First-principles data

compound, symmetry, case, method, remark, result, expt.
Hf3PbO8, Immm, -2% biaxial strain in the (001) plane, r²SCAN, -, ε(0) 22.5, -
HgCd2S2Te, "Imm2, #44", -, HSE, -, cell parameter a 4.332 Å; lattice parameter b 12.98 Å; unit-cell parameter c 6.094 Å; density 5.983 g/cm3; average nearest-neighbor distance 2.599 Å, -
BaAgAuF6, C2, +2.25% shear strain between [001] and [010], r²SCAN, -, average nearest-neighbor distance 2.092 Å; minimum first-shell coordination distance d_min of Ag 2.148 Å; largest Ag–ligand distance in the first coordination shell 2.403 Å, -
Ir3Ti2La, "P4/mmm, #123", -, HSE, -, incompressibility 185 GPa, -
NiGe, "Pm-3m, #221", -, HSE, -, volume 12.6 Å³ per atom, NiGe (Pnma): volume 13.40 Å³/atom (diffraction)
Al4GeO8, "C2/m, #12", -, DSH, -, calculated band gap 8.01 eV, -
SnTi4CdC2, "P-6m2, #187", -, HSE, -, calculated band gap 0.00 eV, -
Cu2AgI4, "P-42m, #111", "+2.4% biaxial strain parallel to (001), zero out-of-plane strain", PBEsol+D3(BJ), -, N(E) within ~0.2 eV of EF 0.905 states/eV per atom, -
TiZrHfSSe5, "P1, #1", -, optB86b-vdW, doubtful: it includes the strain energy of another functional's geometry, E_form -1.34 eV per atom, -
NaAlO2, I-42d, -, MS2, -, volume 12.1 Å³ per atom, -
C2INO, "P-1, #2", cell parameters taken from C2BrNO, r2SCAN+D3(BJ), -, frequency of the lowest Γ-point optical mode (negative values denote imaginary frequencies) 37.73 cm^-1, -
SnSSe, "I41md, #109", +1% uniaxial deformation along [110], BLYP, -, volume 28.6 Å³ per atom, -
Sc2CuAgSe4, "I-42m, #121", +0.75% uniaxial deformation along [001], r²SCAN, -, strain-induced change in total energy 0.100 meV atom⁻¹; applied uniaxial stress (σ > 0 for tension) 0.166 GPa, -
FeCaO3, "Pm-3m, #221", cell parameters taken from BaFeO3, r²SCAN, without LO-TO splitting, top zone-centre optical mode 452 cm^-1, -
hawleyite (CdS), -, +1% uniaxial deformation along [001], r²SCAN, -, strain-induced change in total energy 0.215 meV atom⁻¹; applied uniaxial stress (σ > 0 for tension) 0.274 GPa, -
α-Sr2VO4, I4/mmm, -, optB88-vdW, -, N(E) within ~0.2 eV of EF 0.317 states/eV per atom; spin polarization near the Fermi level 83.20 %; max. atomic spin moment ms 0.728 μB, -